compound; symmetry; case; functional; volume [Å³/atom]; expt.
IrI₂Br₂; P-1; without spin polarization; r2SCAN+rVV10; 31.3; -
TiO₂; P-3m1; -; r2SCAN+U; 12.2; TiO2 (P42/mnm): volume 10.39 Å³/atom (diffraction)
ThTe2; Pnma; -; PBEsol; 30.3; -
CaBi2ZrS6; C2; -; r2SCAN; 26.7; -
scheelite-type ZrGeO₄; -; -; HSE06; 10.4; volume 10.41 Å³/atom (diffraction)
Ti2NbC3; Pnma; -; r2SCAN; 10.5; -
RhAs₄; C2/c; -; r2SCAN+rVV10; 19.9; -
GaCo₄Mn₃; I4/mmm; -; r2SCAN; 11.4; -
ScIn5O4; R-3m; -; r2SCAN; 17.6; -
CsGe; P-43n; -; r2SCAN; 40.7; volume 39.77 Å³/atom (296 K, diffraction)
GdIBr; R3m; -; r2SCAN; 35.0; -
ScLaSiO₅; C2/c; -; r2SCAN; 13.4; -